Calculated properties

LaAgO2 (P6_3/mmc), 10 GPa by PBE -> static k value 10
NbMoCo6 (P-6m2), -2.25% uniaxial strain along [0001], other dimensions held by LDA (VWN) (remark: doubtful) -> net magnetic moment μ 0.0 μ_B/atom
BaSrZrTiO6 (Pmmm) by r2SCAN -> calculated direct band gap 2.844 eV
Ba2PbSnO6 (P4/mmm) by MACE-MPA-0 (machine-learned potential) -> K0 113 GPa
CrTiHfN3 (P3m1) by RPBE -> electronic density of states near the Fermi level (within about 0.2 eV) 0.396 states/eV per atom, near-EF spin polarization 4.19 %, max. atomic spin moment ms 1.942 μ_B
MoSeTe (P6_3mc), 2 GPa by rev-vdW-DF2 -> lowest optical phonon frequency at Γ (imaginary shown as negative) 32.58 cm⁻¹
NiAs-type MnTe, [0001] axis strained by -4.5%, remaining dimensions unchanged by r2SCAN -> max. atomic spin moment ms 4.188 μ_B [experiment: unstrained MnTe (P63/mmc): ordered moment 4.62 μB (single crystal, for Mn, 2 K, single-crystal neutron diffraction)]
Ag3SBr (Fmm2) by optB88-vdW (remark: doubtful: it includes the strain energy of another functional's geometry) -> relative energy vs. the R3 polymorph 7.59 meV/atom
VCr5Co4 (P4/mmm) by revPBE (remark: doubtful: it includes the strain energy of another functional's geometry) -> formation energy from the elements 0.2 eV/atom
6H-SiC (P6_3mc), +1% uniaxial strain parallel to [11-20] by GFN1-xTB (tight binding) -> calculated band gap Eg 2.2 eV [experiment: unstrained SiC (6H, P63mc): band gap 3.02 eV (298 K)]
InGaAl2Sb4 (P-4m2) by r2SCAN -> formation energy from the elements -0.2 eV/atom
Cs3RbV2F12 (P-4m2) by PBE+U -> volume 21 Å3/atom
ordered In0.25Ga0.75N (P3m1), -2% uniaxial strain parallel to [0001] by PBEsol -> mh* (harmonic average over directions) 0.420 m₀, energy relative to the unstrained structure 5.052 meV/atom, axial stress under uniaxial loading (tensile positive) -6.043 GPa
AlB2-type YSi2, constrained to the YGa2 lattice by PBEsol -> mean nearest-neighbour (NN) spacing 2.648 Å, avg. NN distance at the Si site (3 neighbors) 2.402 Å
wurtzite MgTe, biaxially strained by +0.8% in the (11-20) plane by PBE -> static k value 8 [experiment: unstrained MgTe (β, wurtzite, P63mc): static permittivity 6.1]
PtAuNiAl (Pmmm), 9 GPa by PBEsol (remark: doubtful) -> electronic density of states near the Fermi level (within about 0.2 eV) 0.228 states/eV per atom
MgCdSe2 (I-42d) by PBEsol (remark: without LO-TO splitting) -> highest phonon wavenumber at q = 0 (without LO–TO splitting) 289 cm⁻¹
ordered Ga0.5Al0.5As (Ima2) by PBEsol -> volume 23 Å3/atom
BaSr2O3 (P-3m1) by r2SCAN -> calculated direct band gap 3.174 eV
Pb6S5Se (P-3m1), +2.4% biaxial strain in the (0001) plane by PBE -> (0001) out-of-plane strain -2.409 %
TiSi (Cmmm) by PBE -> volume 15 Å3/atom
LaYAlGaO6 (R3), -3% biaxial strain in the (0001) plane by SevenNet-0+D3(BJ) (machine-learned potential) -> volume 11 Å3/atom
Ni5Zn4Si (P4/mmm) by revTPSS -> electronic density of states near the Fermi level (within about 0.2 eV) 0.377 states/eV per atom
Sb2Sn2O7 (Fd-3m) by r2SCAN -> calculated band gap Eg 2.4 eV